Computed values

r2SCAN run on In3AlP4 in Pm, no. 6, at the lattice parameters of In3AlAs4 finished: hole mass (harmonic mean over directions) = 0.202 m_e
PBE run on CoNi2Cu2 in R3m, no. 160, +0.5% (0001) biaxial strain finished: strain normal to the (0001) plane = -0.308 %
GFN1-xTB (tight binding) run on CoNiSi4 in P4/mmm, +1% biaxial strain in the (001) plane finished: energy relative to the unstrained cell = 1.058 meV/atom, mean in-plane stress, positive in tension = 1.205 GPa
PBE+D3(BJ) run on AlB5N3P3 in Amm2, no. 38 finished: energy of formation = -0.17 eV per atom
LDA run on MoNbSe4 in P-6m2, no. 187 finished: density of states within about 0.2 eV of the Fermi level = 0.473 states/eV per atom
PBE0 run on BaTiO3 in Amm2 finished: calculated smallest direct gap = 4.701 eV [experiment: BaTiO3 (P4mm): smallest direct gap 3.05 eV (298 K, optical absorption)]
PBEsol run on YZrPt4 in F-43m finished: volume = 17.7 Å³ per atom
PBE run on PtNiGeSi in P4mm, no. 99 finished: lowest optical phonon at the zone centre (negative if imaginary) = 79.04 cm⁻¹
LDA run on TaWO4 in P-421m finished: density of states within about 0.4 eV of the Fermi level = 0.372 states/eV per atom
PBE run on SiGeO4 in Cmmm, no. 65 finished: bulk modulus = 237 GPa
PBE run on anti-CdCl2-type cesium monoxide in R-3m, no. 166, pressure: 0.5 GPa finished: calculated smallest direct gap = 1.732 eV [experiment: Cs2O (R-3m) at ambient pressure: smallest direct gap 2.2 eV (powder, 4.2 K, optical absorption)]
PBEsol run on In6Sn in C2/m, no. 12, -0.75% (001) biaxial strain finished: calculated band gap = 0.00 eV